SOGGA gives SnTiSr2O6 (space group C2/m, no. 12) a calculated smallest direct gap of 3.054 eV.
LDA predicts that Ga3NP2 (space group I-4m2, no. 119) (uniaxially strained by -2% along [001]) has a calculated smallest direct gap of 0.342 eV.
CAM-B3LYP gives AgYSrS2Se (space group Cmcm, no. 63) a calculated smallest direct gap of 5.348 eV.
HSE06 gives MgHg4SSeTe3 (space group Cm) a calculated smallest direct gap of 0.247 eV.
RS-DDH gives Cd2Zn6S5Se3 (space group P3m1) a calculated smallest direct gap of 2.043 eV.
r2SCAN+rVV10+SOC gives Bi2BaS4 (space group R-3m, no. 166) a calculated smallest direct gap of 0.623 eV.
evGW0@PBEsol predicts that α-cristobalite SiO2 (+0.5% (001) biaxial strain) has a calculated smallest direct gap of 8.992 eV. As measured, unstrained SiO2 (P42/mnm) has an optical gap of 8.75 eV (single crystal, 290 K, optical absorption threshold).
LDA gives Sc3InN4 (space group I4/mmm) (+2% uniaxial strain along [001], other dimensions held) a calculated smallest direct gap of 0.632 eV.
r²SCAN predicts that ordered Ga0.2Al0.8P (space group R3m, no. 160) has a calculated smallest direct gap of 2.598 eV.
HSE06 gives Cu2InGaO4 (space group P-6m2) a calculated smallest direct gap of 2.911 eV.
HSE06 gives Hg4CdS4Se (space group R3m, no. 160) a calculated smallest direct gap of 0.542 eV.
r²SCAN gives CdSiAs2 (space group I-42d) (on the lattice of ZnSiAs2) a calculated smallest direct gap of 1.572 eV. In the lab, unstrained CdSiAs2 (I-42d) shows a band gap of 1.55 eV.
DD-RSH-CAM predicts that ordered Ga0.5Al0.5N (space group R-3m, no. 166) (at p = 16 GPa) has a calculated smallest direct gap of 5.499 eV.
HSE06 predicts that tetragonal SiS2 (space group I-42d) (+1.6% biaxial strain in the (110) plane) has a calculated smallest direct gap of 4.409 eV.
B1WC predicts that InGa6As4Sb3 (space group Cm) has a calculated smallest direct gap of 0.343 eV.
HSE06 gives SiP (space group P-3m1) a calculated smallest direct gap of 2.642 eV. Experiment gives SiP (Cmc21) a band gap of 1.71 eV.
HSE06 predicts that WZnRa2O6 (space group Fm-3m, no. 225) has a calculated smallest direct gap of 4.622 eV, a hole mass (harmonic mean over directions) of 1.050 m_e, a shear modulus (Hill average) of 47.53 GPa, a Young's modulus (Hill average) of 127.3 GPa, an elastic constant C11 of 155.2 GPa and an elastic constant C12 of 120.3 GPa.
r²SCAN predicts that CdNa2KH5 (space group Immm, no. 71) (keeping the KNa2MgH5 lattice) has a calculated smallest direct gap of 2.458 eV.
HSE06 gives Rb4OBr2 (space group I4/mmm, no. 139) a calculated smallest direct gap of 1.733 eV.
vdW-DF2 predicts that ordered WS1.5Te0.5 (space group P3m1, no. 156) (uniaxially strained by -2% along [11-20]) has a calculated smallest direct gap of 0.628 eV.
HSE06 gives ordered Ge0.125Si0.875 (space group P3m1, no. 156) (-1.5% (10-10) biaxial strain, out-of-plane dimension fixed) a calculated smallest direct gap of 1.500 eV.
HSE06 gives ZnMgGeS4 (space group I-4, no. 82) (keeping the CdZnGeS4 lattice) a calculated smallest direct gap of 3.500 eV.
HSE06 gives ordered InP0.5As0.5 (space group P3m1, no. 156) (-1.2% (0001) biaxial strain) a calculated smallest direct gap of 0.626 eV.
PBE0-1/3 predicts that InGa3Te2S2 (space group P3m1) (at 3 GPa) has a calculated smallest direct gap of 1.874 eV.
GW (G₀W₀@HSE06) predicts that GaAgTe2 (space group I-42d, no. 122) (uniaxially strained by -1.5% along [110]) has a calculated smallest direct gap of 1.439 eV. In experiments on unstrained GaAgTe2 (I-42d), the band gap is 1.32 eV.
HSE06 predicts that GaN (+3% (11-20) biaxial strain) has a calculated smallest direct gap of 2.636 eV. Measurements on unstrained GaN (wurtzite, P63mc) find a band gap of 3.4 eV (at Γ).
WC predicts that Zn2Cd2S3Se (space group Cmm2, no. 35) has a calculated smallest direct gap of 1.096 eV.
HSE06 gives Ga3AlP3Sb (space group Amm2) a calculated smallest direct gap of 1.153 eV, a hole mass (harmonic mean over directions) of 0.191 m_e, a shear modulus (Hill average) of 48.30 GPa, a Young's modulus (Hill average) of 120.0 GPa, a Poisson's ratio (Hill average) of 0.242 and a Vickers hardness (empirical estimate) of 7.293 GPa.
DD-RSH-CAM predicts that InTlSeCl6 (space group I-4, no. 82) (uniaxially strained by -1.6% along [001]) has a calculated smallest direct gap of 3.775 eV.
HSE06 gives Ti2N2S (space group P-3m1, no. 164) (remark: doubtful) a calculated smallest direct gap of 1.373 eV.
PBEsol predicts that HfCu2BaTe4 (space group I222, no. 23) has a calculated smallest direct gap of 0.958 eV.
HSE06 predicts that AlIrS (space group Pmn2_1, no. 31) (keeping the IrGaS lattice) has a calculated smallest direct gap of 1.592 eV.